DFT results

- R8 Ge, point defect Al_Ge (site 1 of 2), 1 in every 32 substituted: GGA-PBEsol ΔE_sub 0.17 eV
- IrMn3 (space group P6_3/mmc, no. 194), (0001) surface plane, 8.1 Å thick layer: GGA-PBE (remark: doubtful) surface energy γ 2.64 J/m²
- scheelite LaNbO4, neutral point defect Ar_i, 24-site supercell: HSE06@PBE calculated max. energy gap near EF 5.357 eV, calculated highest occupied to lowest unoccupied eigenvalue gap 5.357 eV [experiment: LaNbO4 (C2/c): optical gap = 4.35 eV (from a fit that allows for excitons, at an unstated temperature, by diffuse reflectance, on a powder)]
- HgN2Ti (space group P3m1, no. 156), (11-20) surface plane, 3.4 Å thick layer: AM05 CBM depth below vacuum 2.53 eV
- ordered Ge0.125Si0.875 (space group Amm2, no. 38), neutral point defect Si_i, 32-site supercell: GGA-PBE displacement d_max of the most displaced host atom 0.144 Å
- As4Ba3Zn2 (space group C2/m, no. 12), (010) surface plane, 6.8 Å thick layer: PBE+D3(BJ) work function φ 3.14 eV
- hexagonal O3TiZn, neutral point defect Vac_Ti, 40-site supercell: GGA-PBE net spin magnetic moment per cell 3.999 Bohr magnetons, maximum spin magnetic moment on a single atom 0.454 Bohr magnetons
- Sn2Si3CGe4 (space group Cm), (010) surface, 3.9 Å film: PW91 CBM depth below vacuum 4.17 eV